Computed values

Q: What does HSE06 hybrid DFT give for LiBiO2 (space group C2/c)?
A: The computed least direct gap is 3.42 eV.

Q: What does r2SCAN meta-GGA give for EuPtSb (space group Pnma)?
A: The largest atomic moment is 6.74 μB, the magnetisation is 0.00 T, the size of the spin polarisation at Fermi level is 0.0 % and the lead of parallel spins over the best other order is -12 meV per magnetic atom.

Task: estimate the r2SCAN+U+rVV10 result for alpha-SrMnO3 (space group P63/mmc).
Answer: volume 11.5 Å³ per atom
When it is measured, the volume is 11.64 Å³/atom (diffraction).

Task: estimate the r2SCAN meta-GGA result for Li2NiFeO4 (space group I-4m2).
Answer: volume 8.4 Å³ per atom